crystal  symmetry  case  method  remark  highest zone-center phonon [cm-1]  experiment
strontium hafnate  R3c  constrained to the SrTiO3 lattice  GGA-PBEsol  without LO-TO splitting  964  -
Cd3Mn2SeTe4  I-4m2  -  r²SCAN  not the ground state; without LO-TO splitting  193  -
V2Ir3Sn  P4/mmm  -  GGA-PBEsol  without LO-TO splitting  309  -
Ni2Ag5  C2/m  -  PET-OMat-S (machine-learned potential)  without LO-TO splitting  185  -
Ga2BiAsO8  Cmmm  constrained to the Ga2BiSbO8 lattice  GGA-PBEsol  doubtful: differences from other cells or methods may come from unequal k-meshes, smearings or other settings; without LO-TO splitting  669  -
HfTeH2  Pmn21  -  GGA-PBEsol  without LO-TO splitting  1309  -
BaSr2ZnSi2O8  P-3m1  (11-20) biaxial strain, ε = -1.5%  GGA-PBEsol  without LO-TO splitting  1013  -
half-Heusler TiIrSb  -  -  AM05  without LO-TO splitting  230  -
AlB3N4  P-43m  uniaxial [111] strain of +1.5%  GGA-PBEsol  without LO-TO splitting  1010  -
Ta5Pd2  I4/mmm  -  HSE  without LO-TO splitting  194  -
Mg3HgTe4  P-43m  -  GGA-PBEsol  without LO-TO splitting  264  -
In3GaSb4  P-4m2  -  GGA-PBEsol  without LO-TO splitting  201  -
rock-salt indium(III) nitride  -  -  GFN1-xTB (tight binding)  without LO-TO splitting  256  InN (F-43m): highest zone-centre phonon 457 cm⁻¹ (film, Raman scattering)
CsKLi2ZrTe4  P2  -  HSE  without LO-TO splitting  349  -
TiAl3  Pm-3m  on the lattice of TiRu3  HISS+SOC  without LO-TO splitting  439  -
RbCdGaBr6  P312  -  r²SCAN  without LO-TO splitting  197  -
InAlP2  I-42d  (001) biaxial strain, ε = +1.5%  rVV10  without LO-TO splitting  413  -
CuIn2PS2  I-4m2  -  GGA-PBEsol  without LO-TO splitting  328  -
RbLiZnF6  P312  constrained to the RbLiHgF6 lattice  GGA-PBEsol  without LO-TO splitting  444  -
CoNi3Ga4Ge4  I-42m  -1.2% uniaxial strain along [110]  GGA-PBEsol  without LO-TO splitting  269  -
Mg2Zn3Se5  R3m  -  r²SCAN  without LO-TO splitting  330  -
YLu3Zr2P6  Amm2  (010) biaxial strain, ε = +1.5%  GGA-PBEsol  without LO-TO splitting  356  -
Mg2CdP2  P3m1  -  GGA-PBEsol  without LO-TO splitting  314  -
LaFeMnSi2  I-4m2  -  r²SCAN  doubtful; without LO-TO splitting  373  -